DFT results

| Crystal | Space group | Functional | Remark | Result | lab value |
|---|---|---|---|---|---|
| orpiment (As2S3) | #14 | r2SCAN+rVV10 | - | mean atomic volume 23.6 Å³ per atom | volume 23.14 Å³/atom (diffraction) |
| MgCd2Se3 | Imm2 | HSE06 hybrid DFT | - | calculated minimum direct band gap 2.11 eV; calculated band gap with SOC 1.99 eV; theoretical density 4.80 g/cc; energy relative to competing phases 3 meV per atom | - |
| tetragonal Ga2GeSe | #122 | r2SCAN meta-GGA | - | formation enthalpy -0.35 eV per atom | - |
| cubic BaPtAs (210) surface | - | r2SCAN meta-GGA | on (210), with the saddle 0.07 eV below the gas | energy barrier for dissociating gaseous CO2 on the surface (r²SCAN) 0.00 eV | - |